PET-OMat-S (machine-learned potential) run on Zr3TaPt4Pd8 (space group I4/mmm, No. 139) finished: min. optical phonon freq. at Γ (imag. as negative) = 86.93 1/cm
HSE06+D3 run on C13H12N2O2 (space group P-1, No. 2), +1.6% biaxial strain in the (001) plane (remark: doubtful: a label or description may not fit the structure that was computed) finished: maximum first-shell C–neighbour separation r_max = 1.516 Å
TASK run on MnGeSe4 (space group C2/m, No. 12), spins ferromagnetic finished: DOS within ~0.4 eV of E_F = 0.288 states/eV per atom, spin polarization around the Fermi energy = 32.13 %, maximum site-projected spin moment = 3.693 μ_B
PBEsol run on LaMnAl4 (space group Pmma, No. 51) finished: calculated band gap = 0.00 eV
r²SCAN+rVV10 run on La2Pt2O7 (space group Fd-3m, No. 227) finished: E_f = -2.17 eV atom⁻¹
DD-PBE0 run on NaHTe (space group P21/m) finished: calculated band gap = 3.27 eV
PET-OMat-S (machine-learned potential) run on Cd3SnSe4 (space group I-42m, No. 121) finished: atomic volume = 32.0 Å³ per atom
LDA run on antiperovskite Ca3SnO (space group Pm-3m), -0.75% uniaxial strain along [111] finished: atomic volume = 20.8 Å³ per atom [observed: unstrained Ca3SnO (Pm-3m): volume = 22.59 Å³/atom (diffraction)]
r2SCAN run on Pt3Ni4Cu (space group I4/mmm, No. 139), at 10 GPa (remark: doubtful) finished: M_orb for the most magnetic atomic species = 0.039 μ_B
TM run on Al3N2As (space group Cmc21), +2.25% biaxial strain in the (001) plane, other dimensions held finished: hole effective mass m_h* harmonically averaged over directions = 1.001 m0, E_strained − E_unstrained = 14.51 meV per atom, average of the two in-plane principal stresses (tension taken as positive) = 7.503 GPa
r2SCAN run on Ge4SSe2Te (space group P4/mmm, No. 123) finished: E_f = -0.07 eV atom⁻¹
PBEsol run on BaSP2O8 (space group C2/m, No. 12) finished: E_f = -1.98 eV atom⁻¹